Calculated properties

TPSS predicts that Ga2AlSbAs2 (#119) has an enthalpy of formation of -0.3 eV/atom.
PBEsol gives MnS2 (Pa-3) (spins alternating (001) planes) a density of 4.894 g/cm^3 and an average nearest-neighbour interatomic distance of 2.264 Å. Measurements on MnS2 (hauerite, Pa-3) find a density of 3.46 g/cm³ (from specific gravity).
HSE06 predicts that MgZnSSe (P3m1) has a theoretical VBM–CBM gap of 2.9 eV.
PET-OMat-S (machine-learned potential) gives TiMo3Fe8 (P3m1) (-1.5% uniaxial strain along [0001]) a strain energy per atom of 1.881 meV/atom and an axial stress under uniaxial loading (tensile positive) of -3.385 GPa.
PBEsol predicts that wurtzite boron monoarsenide (#186) ((0001) plane strained biaxially by -1.2%) (remark: without LO-TO splitting) has a highest optical phonon frequency at Γ of 710 cm⁻¹. As measured, unstrained BAs (zinc blende, F-43m) has a highest zone-centre phonon of 697.7 cm⁻¹ (single crystal, Raman spectroscopy).
PBE predicts that V2NbTa2C5 (#44) has a near-Fermi-level density of states (DOS, window half-width ≈ 0.2 eV) of 0.456 states/eV per atom.
PBEsol gives B2 MgAu (Pm-3m) a cell volume per atom of 17 Å³ per atom. Experiment gives it a volume of 17.31 Å³/atom (diffraction).
LDA gives a two-dimensional structure of BO2N (uniaxially strained in-plane by -0.5%, normal to a shortest lattice vector) a strain energy per atom of 0.250 meV/atom and a uniaxial membrane stress (negative in compression) of -0.760 N/m.
TPSS predicts that PdNi3 (#47) has a magnetic moment of 0.6 μ_B/atom. As measured, Ni0.75Pd0.25 (alloy, Fm-3m) has a saturation moment per atom of 0.59 μB.
rev-vdW-DF2 predicts that ordered W0.25Mo0.75S2 (#187) has a harmonic average of the effective mass of holes over crystal directions of 0.785 m₀.
PBEsol gives InAlN2 (P-6m2) a cell volume per atom of 13 Å³ per atom.
r2SCAN gives a two-dimensional structure of SnSSe (remark: without LO-TO splitting) a highest optical phonon frequency at Γ of 330 cm⁻¹.
optB88-vdW predicts that ordered MoTe0.5S1.5 (#8) (+3% uniaxial strain parallel to [001]) has a harmonic average of the effective mass of holes over crystal directions of 0.848 m₀.
AM05 predicts that Si5C3 (#6) has a near-Fermi-level density of states (DOS, window half-width ≈ 0.2 eV) of 0.134 states/eV per atom.
PET-OMAD-S+D3(BJ) (machine-learned potential) predicts that Sb3InS3Se3 (#160) has a frequency of the lowest Γ-point optical mode (negative values denote imaginary frequencies) of 29.09 cm⁻¹.
PBE+D3(BJ) gives VHfTaS6 (#156) (uniaxial strain ∥ [1-100]: +2%, transverse dimensions constant) a near-Fermi-level density of states (DOS, window half-width ≈ 0.2 eV) of 0.356 states/eV per atom, a spin polarization around the Fermi energy of 41.88 %, a max. atomic spin moment m_s of 1.137 μ_B, a strain energy per atom of 3.217 meV/atom and an axial stress under uniaxial loading (tensile positive) of 2.853 GPa.
PBE predicts that ordered In0.5GaAl0.5O3 (#8) (remark: without LO-TO splitting) has a highest optical phonon frequency at Γ of 715 cm⁻¹.
PET-OMat-S (machine-learned potential) predicts that MgZn3O4 (Amm2) (-2.4% uniaxial strain along [010]) has a strain energy per atom of 2.733 meV/atom and an axial stress under uniaxial loading (tensile positive) of -2.972 GPa.
GFN1-xTB (tight binding) predicts that W6ZnSiSe6 (P-6) (+0.75% uniaxial strain along [0001]) has a cell volume per atom of 20 Å³ per atom.
PET-OMat-S+D3(BJ) (machine-learned potential) predicts that ordered W0.75Mo0.25Se2 (#25) (-3% uniaxial strain parallel to [010]) has a cell volume per atom of 19 Å³ per atom.
LDA predicts that Cs2AgYF6 (Fm-3m) (on the lattice of Cs2NaYF6) has an electron effective mass m* of 0.45 m₀.
r2SCAN predicts that NaMoO2 (#166) has a near-Fermi-level density of states (DOS, window half-width ≈ 0.2 eV) of 0.261 states/eV per atom and a mean magnitude of the group velocity on the Fermi surface of 6.703 10⁵ m/s.
SevenNet-l3i5 (machine-learned potential) predicts that LiNbO3-type manganese metastannate ((0001) plane strained biaxially by -2%) has a strain energy per atom of 8.403 meV/atom and an average in-plane stress (tensile positive) of -5.486 GPa.
rVV10 gives WMoSTe3 (P3m1) (-2.4% uniaxial strain along [1-100]) an average lateral strain of 0.476 %.
PBE gives MnFePt (#42) (cell parameters taken from MnFeNi) a near-Fermi-level density of states (DOS, window half-width ≈ 0.4 eV) of 0.964 states/eV per atom and a max. atomic spin moment m_s of 1.635 μ_B.
CHGNet 0.3.0 (machine-learned potential) predicts that dinickel germanide (Ni2Ge) (#194) (at p = 6 GPa) has a cell volume per atom of 11 Å³ per atom.
PBEsol predicts that HfMoN2 (P-3m1) (+0.8% biaxial strain in the (11-20) plane) has a near-Fermi-level density of states (DOS, window half-width ≈ 0.2 eV) of 0.282 states/eV per atom and a mean magnitude of the group velocity on the Fermi surface of 3.733 10⁵ m/s.
MS2 predicts that litharge (plumbous oxide) (remark: doubtful: it includes the strain energy of another functional's geometry) has an E − E(Cmce) of -41.06 meV/atom.
r2SCAN+rVV10 gives PtNi3GeSi3 (#6) a theoretical VBM–CBM gap of 0.0 eV.
PBEsol gives rock-salt VC (Fm-3m) (-1% biaxial strain in the (001) plane) a near-Fermi-level density of states (DOS, window half-width ≈ 0.2 eV) of 0.530 states/eV per atom, a mean magnitude of the group velocity on the Fermi surface of 4.908 10⁵ m/s, a strain energy per atom of 4.592 meV/atom and an average in-plane stress (tensile positive) of -8.447 GPa.
GLLB-SC gives ordered Ge0.5Si0.5C (#115) ((001) plane strained biaxially by -2.25%) an electron effective mass m* of 0.31 m₀.
vdW-DF2 predicts that ordered LiCl0.75Br0.25 (#65) (-2% uniaxial strain parallel to [100]) (remark: without LO-TO splitting) has a highest optical phonon frequency at Γ of 410 cm⁻¹.